First-principles data

formula, symmetry, case, functional, remark, result, measured
cubic MnCo3, Pm-3m, -, hybrid DFT (HSE06), -, density of states N(E) averaged over approximately E_F ± 0.2 eV 0.227 states/eV per atom; spin polarization around the Fermi energy -30.84 %; maximum atom-resolved spin moment 3.883 Bohr magnetons, "Co0.75Mn0.25 (alloy, Fm-3m): ordered moment = 0.6 μB (for Co, average moment)"
tetragonal BaP2, I4_1/amd, -, hybrid DFT (HSE06), -, average volume per atom 24.8 Å^3/atom, -
NbNi2, Immm, -, DFT-PBEsol, -, enthalpy of formation -0.26 eV per atom, -
tetragonal Hg3Zn2Te5, I-4m2, +2.4% uniaxial strain parallel to [001], B3PW91, -, calculated bandgap 0.84 eV, -
orthorhombic CdZnSSe, Pmm2, (001) in-plane biaxial strain of +1.2%, DFT (r2SCAN), -, E(ε) − E(0) 1.298 meV atom⁻¹; mean in-plane stress (negative in compression) 0.781 GPa, -
ScSe, P63/mmc, -, vdW-DF-cx, -, average volume per atom 19.9 Å^3/atom, ScSe (Fm-3m): volume = 20.09 Å³/atom (diffraction)
HfCuAl5, P4/mmm, -, PET-OMat-S (machine-learned potential), -, "C44 47.97 GPa; ν_VRH 0.286; longitudinal wave speed c_L in a polycrystal 5.463 km/s; speed of sound (shear waves, polycrystal) 2.989 km/s; Debye temperature from elastic constants 387.4 K", -
trigonal SrInO6I, P312, constrained to the RaInO6I lattice, DFT (r2SCAN), -, "wavenumber of the lowest-lying optical phonon at the Brillouin zone centre (negative if imaginary) 69.51 cm⁻¹; orientationally averaged electronic relative permittivity ε_r,∞ 3.067; directionally averaged long-wavelength refractive index 1.751", -
hexagonal ZrPd2Ga, P6_3/mmc, -, MACE-MPA-0 (machine-learned potential), -, "C44 44.97 GPa; ν_VRH 0.335; longitudinal wave speed c_L in a polycrystal 4.900 km/s; speed of sound (shear waves, polycrystal) 2.438 km/s; Debye temperature from elastic constants 313.9 K", -
TiVGe, P4/nmm, -, DFT (r2SCAN), -, average volume per atom 15.0 Å^3/atom, -
tetragonal Cu8SnSi, P4/m, -, DFT-PBEsol, -, bulk modulus K 151 GPa, -
tetragonal ZnPtNi2N, P4/mmm, -, PBEsol+DMFT, -, calculated bandgap 0.00 eV, -
In2AlN3, P-3m1, "-2.4% biaxial strain in the (0001) plane, other dimensions held", hybrid DFT (HSE06), -, calculated lowest direct bandgap 2.604 eV, -
hexagonal TiCoSi, P6_3mc, -, DFT-PBEsol, -, average volume per atom 12.9 Å^3/atom, -
cubic CaZrZnGa, F-43m, -, MACE-MPA-0 (machine-learned potential), without LO-TO splitting, highest phonon wavenumber at q = 0 (without LO–TO splitting) 216 cm⁻¹, -
tetragonal MgInBr2Cl, P4/mmm, "uniaxially strained by +3% along [110], zero transverse strain", DFT (r2SCAN), -, E(ε) − E(0) 3.751 meV atom⁻¹; uniaxial tensile stress (negative in compression) 1.397 GPa, -
KMnF2Cl2, P4/mmm, -, PET-OMat-S (machine-learned potential), -, wavenumber of the lowest-lying optical phonon at the Brillouin zone centre (negative if imaginary) 92.17 cm⁻¹, -
monoclinic Hf2TaV3C4, C2, -, DFT (r2SCAN), -, V–neighbour distance averaged over the 4 closest atoms 2.047 angstrom; Ta–neighbour distance averaged over the 4 closest atoms 2.129 angstrom, -
monoclinic InGaAlP3, Cm, -, hybrid DFT (HSE06), -, average volume per atom 22.1 Å^3/atom, -
cubic MgY2In, Fm-3m, -, DFT (r2SCAN), -, density of states N(E) averaged over approximately E_F ± 0.2 eV 0.649 states/eV per atom; avg. Fermi velocity v_F 3.364 10⁵ m/s; G_H 31.57 GPa; Young's modulus (Voigt–Reuss–Hill average) 79.62 GPa; C11 72.28 GPa; C12 47.18 GPa, -
monoclinic CsInS2, C2/c, -, DFT (r2SCAN), -, highest zone-center phonon frequency of the computed cell 343.0 cm⁻¹, -
tetragonal Ti2FeIr2PdAl2, P-4m2, (001) in-plane biaxial strain of +1%, SevenNet-l3i5 (machine-learned potential), -, E(ε) − E(0) 0.787 meV atom⁻¹; mean in-plane stress (negative in compression) 0.965 GPa, -
triclinic AgMgBO3, P-1, -, DFT (r2SCAN), -, ε(0) 8.0, -
trigonal InGa5Bi6, P3m1, P = 2 GPa, DFT-PBEsol, "doubtful: differences from other cells or methods may come from unequal k-meshes, smearings or other settings; without LO-TO splitting", highest phonon wavenumber at q = 0 (without LO–TO splitting) 187 cm⁻¹, -